First-principles data

La7Ni3 (P63mc), +2% biaxial strain in the (10-10) plane, other dimensions held / r2SCAN meta-GGA / calculated VBM–CBM gap: 0.0 eV [observed: unstrained La7Ni3 (P63mc): band gap = 0 eV (a metal, no gap)]
bcc Ta / SevenNet-0 (machine-learned potential) / mean atomic volume: 18 A^3/atom [observed: volume = 18.01 Å³/atom (diffraction)]
HfZrNbN3 (#164), +1.5% equibiaxial strain in (0001) / PET-OMat-S (machine-learned potential) / strain energy: 5.989 meV/atom / mean in-plane normal stress in the tension-positive convention: 5.594 GPa
BaCaHfTiO6 (#82), -4.5% equibiaxial strain in (001) / PW91 / calculated VBM–CBM gap: 3.2 eV